{"formula": "YScB2O6", "sg": "R-3", "case": "(0001) biaxial strain, ε = +1%", "xc": "LDA", "me* [mₑ]": 1.39}
{"formula": "Heusler YCu2In", "sg": "Fm-3m", "xc": "GGA-PBEsol", "volume per atom [A^3/atom]": 17, "experimental value": "volume = 17.98 Å³/atom (diffraction)"}